Computed values

[PBEsol+D3(BJ)] LiBC5 (Amm2), (010) facet, thickness t = 3.8 Å: density of states within about 0.2 eV of the Fermi energy = 0.171 states/eV per atom
[r2SCAN meta-GGA] ThRu2Ge2 (I4/mmm): density of states within about 0.2 eV of the Fermi energy = 0.441 states/eV per atom
[DFT (PBE)] L10 FePd: density of states within about 0.2 eV of the Fermi energy = 0.616 states/eV per atom, average band velocity magnitude at EF = 4.799 10⁵ m/s, spin polarisation of the electronic states near the Fermi level = -57.44 %, largest atomic spin magnetic moment = 2.918 Bohr magnetons; vs lab value: ordered moment 3.01 μB (for Fe, extrapolated from room temperature to 0 K, by neutron diffraction)
[DFT (PBE)] CrB-type ZrNi, (001) facet, thickness t = 8.0 Å: density of states within about 0.2 eV of the Fermi energy = 0.965 states/eV per atom
[DFT (PBE)] ferrite (Fe), (001) facet, thickness t = 9.9 Å: density of states within about 0.2 eV of the Fermi energy = 1.119 states/eV per atom, spin polarisation of the electronic states near the Fermi level = -19.92 %, largest atomic spin magnetic moment = 2.932 Bohr magnetons
[r2SCAN meta-GGA] hexagonal TaSi2, (0001) facet, thickness t = 4.4 Å: density of states within about 0.2 eV of the Fermi energy = 0.545 states/eV per atom
[DFT (PBE)] HfNbS4 (P2/m), two-dimensional crystal, number of layers: 2: density of states within about 0.2 eV of the Fermi energy = 0.407 states/eV per atom
[DFT (PBEsol)] CoAl (R-3m), (10-10) surface, 4.6 Å film: density of states within about 0.2 eV of the Fermi energy = 0.753 states/eV per atom, spin polarisation of the electronic states near the Fermi level = -21.10 %, largest atomic spin magnetic moment = 1.336 Bohr magnetons
[DFT (PBE)] NbWS4 (Cm), sheet, 2 layers: density of states within about 0.2 eV of the Fermi energy = 0.452 states/eV per atom
[DFT (PBEsol)] Mn2NiAu (P4/mmm), (110) facet, thickness t = 8.3 Å: density of states within about 0.2 eV of the Fermi energy = 0.532 states/eV per atom, largest atomic spin magnetic moment = 3.824 Bohr magnetons
[DFT (PBEsol)] bcc K: density of states within about 0.2 eV of the Fermi energy = 0.751 states/eV per atom, average band velocity magnitude at EF = 8.254 10⁵ m/s
[DFT (PBE)] monoclinic Co3Se4, (001) facet, thickness t = 10.7 Å: density of states within about 0.2 eV of the Fermi energy = 0.848 states/eV per atom, spin polarisation of the electronic states near the Fermi level = -12.29 %, largest atomic spin magnetic moment = 0.939 Bohr magnetons